Computed values

formula; symmetry; experiment; theory; mean atomic volume [Å³ per atom]
CaAgAs; Pnma; CaAgAs (P-62m): volume = 21.32 Å³/atom (diffraction); r2SCAN; 21.5
RuRhPt6; C2/m; -; r2SCAN; 14.9
Sr8Rh3TiO16; I-42m; -; r2SCAN; 13.7
CsScSiS4; P21/m; -; r2SCAN+rVV10; 25.1
ZrFe4Ga8; I4/mmm; -; r2SCAN; 14.3
V2NiPt9; P4/mmm; -; r2SCAN; 14.6
Ca2Rh6B; Fm-3m; -; r2SCAN; 15.0
CeV2Al20; Fd-3m; volume = 16.77 Å³/atom (298 K, diffraction); r2SCAN; 16.3